Crystal  Space group  Case  Functional  Remark  Result  experiment
Pt3Zn2Ga  Pmmm  -  optB86b-vdW  -  density ρ 15.03 g/cm³; energy above the convex hull of competing phases 20 meV per atom; Fermi-level density of states 0.22 per eV per atom  -
Cr2Ge2Ni2O9  P-3c1  (0001) face  r2SCAN+U  -  specific surface energy 1.39 J/m2  -
Br3GeI3Na2Sn  R3  -  r2SCAN+rVV10  -  density ρ 4.02 g/cm³; energy above the convex hull of competing phases 78 meV per atom; E_coh 2.80 eV/atom  -
CuHfSc  I4mm  -  r²SCAN  -  modulus of elasticity in shear 44 GPa; Young's modulus (Y) 114 GPa  -
Nb3SiC3  P63/mmc  -  r²SCAN  -  ρph(300 K) along the best-conducting direction (r2SCAN) 49.17 μΩ cm; ρ_max/ρ_min over crystal directions in r2SCAN 1.32; phonon contribution to the resistivity at 77 K (Ziman formula, r2SCAN meta-GGA) 6.42 μΩ cm; r2SCAN relative temperature coefficient of the electron-phonon resistivity, d(ln ρ)/dT, at room temperature 0.407 % per K; τ_Drude (300 K, r2SCAN) 6.4 fs; plasma energy ħω_p (r2SCAN) 3.79 eV  -
Ge3La5N  P6_3/mcm  (0001) face  r²SCAN  -  specific surface energy 0.92 J/m2  -
MgZn2BeTe4  I-4  -  r2SCAN with the gap of HSE06, with independent particles  -  largest principal refractive index at 633 nm 2.75  -
hexagonal barium aluminate  P6_3  temperature: 600  Boltzmann equation in PET-MAD, on a structure that the potential relaxed and DFT didn't  -  average phonon broadening relative to mode frequency at 600 K from the BTE with a machine-learning force field 13.10 %  -
Mo7Re4RuAl2  P4/mmm  (001) surface  r²SCAN  -  specific surface energy 2.50 J/m2  -
HfN5TaTi3  Imm2  -  r²SCAN  -  bulk modulus B0 296 GPa  -
Ca2RuPdH6  Fm-3m  temperature: 600, bands: hse06, doping: 21  r2SCAN's bands fitted to HSE06's (with spin-orbit coupling)  -  HSE06+SOC band gap of the bands used (negative for band overlap) 0.57 eV  -
GeSSe  Pmmn  -  HSE06 with spin-orbit coupling  -  theoretical bandgap 1.04 eV  -
BaAgBiSe3  P21/m  -  Meep, on r2SCAN+rVV10 with the gap of HSE06  -  wire-grid extinction ratio (ER) at λ = 193 nm 15.3 dB; wire-grid polarizer transmittance at 193 nm 26 %  -
La3AgIn2S8  I-42d  -  HSE  -  theoretical bandgap 3.05 eV  -
GdH2O2Y  Pmc2_1  -  Boltzmann equation in r2SCAN  without scattering by spins  max/min LTC anisotropy at room temperature (DFT-r2SCAN + BTE) 1.27; lowest directional κL at room temperature (r2SCAN) 13.3 W/m-K; directionally averaged lattice thermal conductivity κL at room temperature from the r2SCAN phonon BTE 15.39 W/m-K  -
CrN5OP2Si  Cm  temperature: 300, grain: 20  Boltzmann equation in r2SCAN  without scattering by spins  directionally averaged lattice thermal conductivity κL at room temperature from the r2SCAN phonon BTE 58.36 W/m-K; lattice contribution to the thermal conductivity along the least conducting axis at room temperature, calculated by solving the BTE with the r²SCAN functional 32.79 W/m-K; max/min LTC anisotropy at room temperature (DFT-r2SCAN + BTE) 2.58; average lattice thermal conductivity at room temperature for a grain size of 20 nm (r2SCAN) 12.1 W/m-K  -
F7OP  Pmn2_1  -  r2SCAN+rVV10  -  E_f -1.89 eV/atom  -
BiHgInPb3  P-6  (20-21) face  DFT-LDA  -  specific surface energy 0.48 J/m2  -
lutetium phosphate (LuPO4)  Cmcm  -  r²SCAN  -  magnetic moment per atom 0.00 Bohr magnetons per atom  -
silica (SiO2)  P6/mcc  -  r²SCAN  -  magnetic moment per atom 0.00 Bohr magnetons per atom  -
2H-MoSe2  P63/mmc  temperature: 300  Boltzmann equation in r2SCAN+D4  -  directionally averaged lattice thermal conductivity κL at room temperature from the r2SCAN phonon BTE 34.86 W/m-K; lattice thermal conductivity along the least conductive direction at room temperature (dispersion-corrected r2SCAN) 2.24 W/m-K; max/min LTC anisotropy at room temperature (DFT-r2SCAN + BTE) 22.87; mean relative phonon linewidth at room temperature (dispersion-corrected r2SCAN) 0.3 %; ratio of coherence conductivity κc to total lattice thermal conductivity κL at room temperature (BTE with the r2SCAN functional) 0.10 %  thermal conductivity = 30 W/(m K) (in the basal plane, 295 K, frequency-domain magneto-optical Kerr effect)
lutetium monotelluride (LuTe)  P6_3/mmc  -  r2SCAN+rVV10  -  E_f -1.31 eV/atom  -
Sc3AsSe2  Immm  (010) surface  r²SCAN  -  WF 3.11 eV  -
Sm4MgRh  F-43m  (100) surface  r²SCAN  -  specific surface energy 1.07 J/m2  -